Simulation summary

- chalcopyrite ZnSnP2 (I-42d), +1.6% biaxial strain in the (100) plane: HSE calculated energy band gap 1.5 eV; vs observed: unstrained ZnSnP2 (I-42d): band gap = 1.45 eV (298 K)
- Se2S (C2, #5), (010) biaxial strain, ε∥ = +2.4%, ε⊥ = 0: r²SCAN+rVV10 calculated energy band gap 1.3 eV
- Nowotny–Juza LiZnP: HSE06@PBE calculated energy band gap 1.9 eV; vs observed: band gap = 2.04 eV (half-Heusler)
- α-Ti (P63/mmc), -2.4% biaxial strain in the (10-10) plane: HISS calculated energy band gap 0.0 eV; vs observed: unstrained Ti (P63/mmc): band gap = 0 eV (a metal, no gap)
- InGa2AlSb4 (I-4, #82): r²SCAN0 calculated energy band gap 1.7 eV
- HfSSe (P3m1, #156), -1% (0001) biaxial strain: HSE12s calculated energy band gap 0.8 eV
- LuSc3Zn2In2 (I4mm, #107): HSE calculated energy band gap 0.0 eV
- Ir2SbAsSe2 (P21, #4), -2.25% strain along the [001] axis, no transverse cell relaxation: r²SCAN+D3(BJ)-ATM calculated energy band gap 1.3 eV
- SiSn (Pmma), at 8 GPa: mBJ calculated energy band gap 0.0 eV
- KBe2BO3F2 (R32, #155), -2.25% (10-10) biaxial strain: HSE calculated energy band gap 8.3 eV; vs observed: unstrained KBe2BO3F2 (R32): optical gap = 8.45 eV (UV absorption edge)
- Hf2TiCoV4Ge4 (Amm2), at 5 GPa: HSE calculated energy band gap 0.0 eV
- TiPdSi (P-6m2, #187): vdW-DF calculated energy band gap 0.0 eV
- IrRh3P4S4 (R3, #146): WC calculated energy band gap 1.5 eV
- Ru2Ge3 (P-4c2, #116), +3% (001) biaxial strain: HSE calculated energy band gap 0.5 eV; vs observed: unstrained Ru2Ge3 (high-temperature, P-4c2): band gap = 0.34 eV (thermal gap)
- MgSiN2 (R3m): rev-vdW-DF2 calculated energy band gap 1.7 eV; vs observed: MgSiN2 (Pna21): band gap = 5.6 eV (X-ray emission and absorption)
- MgVBr4 (P2/m, #10): GW (G₀W₀@r²SCAN) calculated energy band gap 4.0 eV